DFT results

## orthorhombic Zr-Nb compound ZrNb (Cmmm, orthorhombic)
PBEsol results
bulk modulus: 130 GPa

## rhombohedral barium lanthanum titanium oxide (BaLa<sub>2</sub>TiO<sub>6</sub>) (R32, rhombohedral), at 8 GPa
r2SCAN0 results
theoretical band gap: 4.5 eV

## hcp Li, -2% uniaxial strain along [11-20]
PBE results
lattice constant c: 5.059 Å
density: 0.576 g/cm³
mean distance to the nearest neighbour: 2.969 Å
shortest distance from Li to its first shell of neighbours: 2.969 Å
longest distance from Li to its first shell of neighbours: 3.085 Å
mean transverse strain: 0.680 %
measured: unstrained Li (P63/mmc): a = 3.111, c = 5.093 Å (78 K, diffraction); unstrained Li (hcp, P63/mmc): density = 0.544 g/cm³ (78 K, X-ray diffraction)

## zinc-blende GaP (F-43m)
r2SCAN+D3(BJ) results
bulk modulus: 91 GPa
measured: bulk modulus = 88.7 GPa

## triclinic copper manganese oxide (CuMnO<sub>2</sub>) (P-1, triclinic), +2.4% biaxial strain in the (100) plane
PBE results
magnetic moment: 0.0 μB per atom

## cubic BaCaLuAsO<sub>6</sub> (F-43m, cubic)
HSE06 results
theoretical band gap: 4.8 eV

## orthorhombic cesium iron titanium oxide (CsFeTiO<sub>4</sub>) (Imm2, orthorhombic)
PBE+U results
largest spin moment on one atom: 4.170 μB

## TaPtS3Se, sheet, -1% biaxial strain in its plane
PBEsol results
theoretical band gap: 0.0 eV

## orthorhombic lead bromide (PbBr<sub>2</sub>) (Cmce, orthorhombic), +0.5% biaxial strain in the (001) plane
GW (G0W0 from PBE) results
theoretical smallest direct gap: 3.762 eV
measured: unstrained PbBr2 (Pnma): band gap = 4.1 eV (8 K, two-photon excitation spectroscopy)

## tetragonal titanium niobium nitride (Ti<sub>3</sub>NbN<sub>4</sub>) (P4/mmm, tetragonal), +2.4% uniaxial strain along [110], other dimensions held
SevenNet-l3i5 (machine-learned potential) results
energy relative to the unstrained cell: 8.321 meV/atom
uniaxial stress, positive in tension: 10.64 GPa

## trigonal platinum sulfide (PtS<sub>2</sub>) (P-3m1, trigonal)
PBE+D3(BJ) results
remark: doubtful: the gap is so narrow that the bands may be crossed or inverted
theoretical smallest direct gap: 0.684 eV

## Fe2AsCl, sheet
PBE results
remark: doubtful
work function: 5.2 eV

## B2 RuAl (Pm-3m)
SevenNet-l3i5 (machine-learned potential) results
shear modulus (Hill average): 64.58 GPa
Young's modulus (Hill average): 175.6 GPa
elastic constant C11: 329.3 GPa
elastic constant C12: 147.6 GPa
elastic constant C44: 51.26 GPa
Poisson's ratio (Hill average): 0.359
measured: shear modulus = 106 GPa (polycrystal, experimental column of Table 8), Young's modulus = 267 GPa, Poisson's ratio = 0.28 (polycrystal, experimental column of Table 8)

## rhombohedral Ni-Pd compound NiPd (R-3m, rhombohedral)
r2SCAN results
magnetic moment: 0.6 μB per atom

## trigonal InBN<sub>2</sub> (P3m1, trigonal)
rev-vdW-DF2 results
hole mass (harmonic mean over directions): 0.342 m_e

## SnSiS4 (P3m1)
PBE+D3(BJ) results
theoretical smallest direct gap: 1.250 eV

## Sr2HfRuO6 (No. 87), +1% equibiaxial strain in (001)
PBEsol results
volume: 13 Å³ per atom

## orthorhombic Co-Cu compound Co<sub>7</sub>Cu<sub>3</sub> (Amm2, orthorhombic), -1% uniaxial strain along [010]
PBEsol results
volume: 11 Å³ per atom

## rhombohedral CdGePSb (R3m, rhombohedral)
PBE results
volume: 28 Å³ per atom

## tetragonal AlZrCN (P4/mmm, tetragonal), +1.5% biaxial strain in the (001) plane
PET-OMAD-S (machine-learned potential) results
lowest optical phonon at the zone centre (negative if imaginary): 135.1 cm⁻¹

## rhombohedral titanium molybdenum nitride (TiMoN<sub>2</sub>) (R-3m, rhombohedral), at 6 GPa
PBE results
density of states within about 0.2 eV of the Fermi level: 0.543 states/eV per atom
mean Fermi velocity: 5.405 10⁵ m/s

## NbMn<sub>2</sub> Laves phase
PBE results
volume: 13 Å³ per atom

## monoclinic tantalum niobium oxide (TaNbO<sub>5</sub>) (P2/m, monoclinic)
HSE06@PBE results
theoretical smallest direct gap: 4.314 eV

## tetragonal NaTi<sub>2</sub>CAs (P4mm, tetragonal), on the lattice of NaTi2CP
MACE-MPA-0 (machine-learned potential) results
lowest optical phonon at the zone centre (negative if imaginary): 116.0 cm⁻¹

## GeMoO5 (Pmn21), -1.5% uniaxial strain along [010]
PET-OMat-S (machine-learned potential) results
volume: 13 Å³ per atom

## orthorhombic VGeSi (Fdd2, orthorhombic)
SevenNet-l3i5 (machine-learned potential) results
shear modulus (Hill average): 76.97 GPa
Young's modulus (Hill average): 200.5 GPa
Poisson's ratio (Hill average): 0.303
longitudinal speed of sound in a polycrystal: 6.683 km/s
transverse speed of sound in a polycrystal: 3.555 km/s
elastic Debye temperature: 493.3 K

## monoclinic manganese chloride (MnCl<sub>2</sub>) (C2/m, monoclinic), -3.6% biaxial strain in the (001) plane
LDA results
magnetic moment: 0.0 μB per atom

## orthorhombic hafnium tin oxide (HfSnO<sub>4</sub>) (Cmmm, orthorhombic), +2% biaxial strain in the (001) plane
PBE results
energy relative to the unstrained cell: 9.429 meV/atom
mean in-plane stress, positive in tension: 5.764 GPa

## Pb3SSeTe (P3m1, No. 156)
HSE06 results
theoretical band gap: 0.8 eV

## VSSe, nanosheet, on the lattice of MoSSe
PBE results
ionization energy: 5.7 eV

## cubic lithium aluminum cobalt selenide (LiAlCo<sub>4</sub>Se<sub>8</sub>) (F-43m, cubic)
PBEsol results
lowest optical phonon at the zone centre (negative if imaginary): 97.50 cm⁻¹

## TiMoSi4 (F222), +1.5% uniaxial strain along [001]
PBE results
density of states within about 0.2 eV of the Fermi level: 0.370 states/eV per atom
energy relative to the unstrained cell: 3.004 meV/atom
uniaxial stress, positive in tension: 4.492 GPa